Computed values

Formula & Symmetry & Case & Functional & Remark & Result & experiment \\
\hline
TiZr$_2$N$_3$ & P$\bar{3}$m1, trigonal & - & r2SCAN & - & resistivity from phonons at 300 K (in the basal plane) 22.54 μΩ cm; resistivity from phonons at 300 K (along c) 19.98 μΩ cm; electron-phonon coupling constant λ 0.844; electrons' mean free path at 300 K 3.872 nm & - \\
TiNbC$_2$ & P4/mmm, tetragonal & - & PBEsol & - & density 6.524 g/cm³; mean distance to the nearest neighbour 2.184 Å; mean distance from Ti to its 6 nearest neighbours 2.189 Å; mean distance from Nb to its 6 nearest neighbours 2.189 Å & - \\
rutile-type SiO$_2$ & - & -3.6% uniaxial strain along [110], other dimensions held & HSE06@PBE & - & calculated smallest direct gap 7.973 eV & unstrained SiO2 (P42/mnm): optical gap 8.75 eV (single crystal, 290 K, optical absorption threshold) \\
α-Li$_3$Sb & - & - & r2SCAN & - & calculated smallest direct gap 2.291 eV & Li3Sb (Fm-3m): smallest direct gap 3.1 eV (film, optical) \\
FeAs2 & Pnnm & - & PBEsol & - & volume 14.7 Å³/atom & volume 15.24 Å³/atom (diffraction) \\
cubic CdF$_2$ & - & at 2.5 GPa & LDA & - & hole mass (harmonic mean over directions) 2.833 m_e & - \\
Nb2Si2C3 & I4/mmm & - & PBEsol & - & volume 11.2 Å³/atom & - \\
TiB$_2$ & P6/mmm, hexagonal & on the lattice of MgB2 & PBEsol & - & bulk modulus 158 GPa & unstrained TiB2 (hexagonal, P6/mmm): bulk modulus 240 GPa (from single-crystal elastic constants) \\
D019 Ti$_3$Al & - & - & r2SCAN & - & volume 16.6 Å³/atom & volume 16.72 Å³/atom (300 K, diffraction) \\
YHg & Pm$\bar{3}$m, cubic & - & LAK & - & formation energy -0.28 eV/atom & - \\
RuCu2Al & F-43m & - & PBEsol & - & bulk modulus 192 GPa & - \\
NbAl$_2$Ir & P4/mmm, tetragonal & - & r2SCAN & - & density of states within about 0.2 eV of the Fermi level 0.523 states/eV per atom; mean Fermi velocity 5.096 10⁵ m/s; shear modulus (Hill average) 78.11 GPa; Young's modulus (Hill average) 206.4 GPa; elastic constant C11 297.6 GPa; elastic constant C12 160.8 GPa & - \\
TiRhAl$_2$ & P3m1, trigonal & - & PET-MAD-S 1.6 (machine-learned potential) & - & lowest optical phonon at the zone centre (negative if imaginary) 91.03 cm⁻¹ & - \\
BAlN$_2$ & P3m1, trigonal & - & PBEsol & - & density 3.327 g/cm³; mean distance to the nearest neighbour 1.641 Å; lattice constant a 2.851 Å; lattice constant c 4.665 Å; mean distance from the B site to its 4 nearest neighbours 1.676 Å & - \\
zinc-blende AlAs & - & +0.75% biaxial strain in the (110) plane & PBEsol & - & bulk modulus 69 GPa & unstrained AlAs (zincblende, F-43m): bulk modulus 74.4 GPa \\
SrPd & Cmcm & - & PBEsol & without LO-TO splitting & highest zone-center phonon 153 cm-1 & - \\